alpha-Ta2C (P-3m1) by DFT-PBEsol => a-axis lattice constant 3.095 angstrom, lattice parameter c 4.921 angstrom, D_calc 15.21 g/cc, mean distance to the closest neighbouring atom 2.178 angstrom, shortest nearest-neighbor distance 2.178 angstrom [observed: a = 3.104, c = 4.941 Å (Mo2C type, pseudohexagonal), density = 15.1 g/cm³ (298 K)]
silver indium ditelluride(112̄0) surface (R3m), 9.2 Å thick film by PBE+D3(BJ) => IP 4.9 eV
cesium rubidium gold germanide (CsRb₅Au₂Ge₈) (Pmm2) by DFT (r2SCAN) (remark: doubtful: it includes the strain energy of another functional's geometry) => formation enthalpy -0.3 eV atom⁻¹
dipotassium telluride (Fm3̄m) by DFT (r2SCAN) => a-axis lattice constant 8.186 angstrom [observed: a = 8.15 Å (fluorite, X-ray diffraction)]
iron monoaluminide, (110)-cut slab, thickness ≈ 8 Å by DFT (r2SCAN) (remark: doubtful) => electron work function 4.6 eV
alpha-cristobalite germanium(IV) oxide(001) surface, 5.5 Å thick film by HSE06@PBE => computed E_gap 3.7 eV [observed: bulk GeO2 (rutile, P42/mnm): band gap = 4.68 eV (10 K, optical absorption)]
half-Heusler MgAuSn, neutral tin vacancy (V_Sn), 24-atom supercell, elemental reference states by DFT-PBE => ΔE_f 1.6 eV
thorium(IV) silicate (I4₁/amd) by DFT-PBEsol => ε_∞ (isotropic average) 3.781, n_avg (long-wavelength limit, mean over directions) 1.944, extraordinary minus ordinary refractive index 0.059 [observed: refractive index = 1.8 (tetragonal, single value listed)]
yttrium trichloride (C2/m), atomically thin sheet, 1L nanosheet by HSE06@PBE => CBM depth below vacuum 2.7 eV
ordered AlAs₀.₅Sb₀.₅(112̄0) surface (R3m), 4.2 Å thick film by LAK => computed lowest direct band-gap energy E_dir 2.230 eV
TaTe4 (P4/mcc), (100) surface, 13.3 Å film by DFT-PBEsol (remark: doubtful: it includes the strain energy of another functional's geometry) => surface energy per unit area 0.2 J/m2
Ti-Mo compound TiMo₅ (P2/m) by DFT-PBEsol => formation enthalpy -0.1 eV atom⁻¹
potassium chromite (C2/m), neutral potassium vacancy (V_K), calculated in a cell of 32 atoms by DFT (r2SCAN) => mean outward relaxation of the nearest neighbours around the defect 0.037 angstrom, largest host-atom relaxation distance 0.151 angstrom
GST225 (Cm), neutral antimony antisite on the germanium site (Sb_Ge) (site 2 of 2), calculated in a cell of 36 atoms by DFT-PBEsol => computed E_gap (HOMO-LUMO) 0.000 eV
tin platinum sulfide (SnPtS₄) (Imma), (110) slab, 7.6 Å thick film by DFT-PBEsol => mean distance to the closest neighbouring atom 2.361 angstrom, film thickness (nucleus to nucleus) 5.800 angstrom, shortest nearest-neighbor distance 2.280 angstrom
lithium aluminum gallium oxide (Li₄Al₃GaO₈) (C2) by DFT-PBEsol => effective mass of electrons 0.46 m_0
gamma-trigermanium tetranitride, substitutional carbon impurity at the nitrogen site (C_N), with 12.5% carbon by DFT-PBEsol => a-axis lattice constant 8.283 angstrom, ⟨d_NN⟩ (dopant site, 4-fold coordination) 1.988 angstrom, relative change in volume per atom 1.879 %
gallium aluminum oxide (GaAlO₃) (R32), substitutional fluorine impurity at the oxygen site (F_O) (site 2 of 2), with 16.7% fluorine by DFT (r2SCAN) => computed max. energy gap near E_F 1.966 eV, computed E_gap (HOMO-LUMO) 0.000 eV [observed: GaAlO3 (alloy, R-3c): band gap = 6.45 eV (film, XPS energy-loss onset)]
molybdenum nickel silicide (MoNiSi), (110)-cut slab, around 10 Å in thickness, indices relative to the ordered structure's axes, outermost Mo exchanged for V by DFT (r2SCAN) => computed E_gap 0.0 eV
anti-rutile dititanium nitride(001) surface, 4.6 Å thick film by DFT-PBE => surface energy per unit area 2.6 J/m2
magnesium monosulfide(101̄0) surface (P6₃mc), 3.5 Å thick film by HSE06@PBE => CBM depth below vacuum 3.4 eV
Ti₂HfCN₂(101̄0) surface (P3̄m1), 10.7 Å thick film by DFT-PBEsol => electron work function 4.0 eV
Zr₅C₂N₃ (R3̄m) by DFT-PBE => a-axis lattice constant 3.284 angstrom, lattice parameter c 40.20 angstrom
zinc-blende GaAs (F-43m), (110) surface, 16.3 Å film by Tersoff (force field) => surface energy per unit area 0.9 J/m2 [observed: surface energy = 0.87 J/m² ((110) face, fracture energy, fracture experiments)]